Simulation summary

| Crystal | Space group | System | Functional | Remark | Result | observed |
|---|---|---|---|---|---|---|
| ordered Sn0.25Si0.25Ge0.5 | P-4m2, No. 115 | ε_[001] = +3.6%, uniaxial | PBEsol | - | energy relative to the unstrained cell 5.978 meV/atom; uniaxial stress, positive in tension 2.155 GPa | - |
| HfO6Sr2Zr | Cm, No. 8 | - | SevenNet-l3i5 (machine-learned potential) | doubtful | volume 15 Å³/atom | - |
| CuGaNi4Se8 | F-43m, No. 216 | -1.5% isotropic strain within the (110) plane | MACE-MPA-0 (machine-learned potential) | - | energy relative to the unstrained cell 3.214 meV/atom; mean in-plane stress, positive in tension -1.810 GPa | - |
| CuH2KO2 | C2, No. 5 | - | LDA | without LO-TO splitting | top optical phonon 3400 cm-1 | - |
| CdCoO7V2 | Ima2, No. 46 | - | PBE+U | - | energy of formation -1.9 eV/atom | - |
| HfO9Pb3Ti2 | P4/mmm, No. 123 | - | LAK | doubtful: it includes the strain energy of another functional's geometry | energy of formation -2.7 eV/atom | - |
| I2SSb2Se | Pmn2_1, No. 31 | - | PET-MAD-S 1.6+D3(BJ) (machine-learned potential) | without LO-TO splitting | top optical phonon 318 cm-1 | - |
| ordered InP0.5Sb0.5 | P-4m2, No. 115 | - | PBE | - | theoretical band gap 0.0 eV | - |
| ordered W0.5Mo0.5S2 | P-6m2, No. 187 | -2.4% isotropic strain within the (0001) plane | r2SCAN | - | mean electron mass 0.47 m_e | - |
| HfO9Sr3Ti2 | P4/mmm, No. 123 | at 4 gigapascals | r²SCAN0 | - | theoretical smallest direct gap 4.645 eV | - |
| HfZrTi2Si4 | Pm | - | SevenNet-l3i5 (machine-learned potential) | - | volume 16 Å³/atom | - |
| cadmium monosulfide | P6_3/mmc, No. 194 | - | r2SCAN | - | volume 21 Å³/atom | CdS (F-43m): volume = 24.81 Å³/atom (diffraction) |
| Ag2CuSb | Pmm2, No. 25 | - | SevenNet-l3i5 (machine-learned potential) | - | lowest optical phonon at the zone centre (negative if imaginary) 26.99 cm⁻¹ | - |
| Pb2SnTiO6 | Imm2 | - | LAK | - | mean electron mass 1.44 m_e | - |
| InO6Sr2V | Fm-3m, No. 225 | - | PBE | - | theoretical smallest direct gap 1.758 eV | - |
| cubic antiperovskite lithium oxide bromide | - | - | HSE06@PBE | - | theoretical band gap 6.0 eV | - |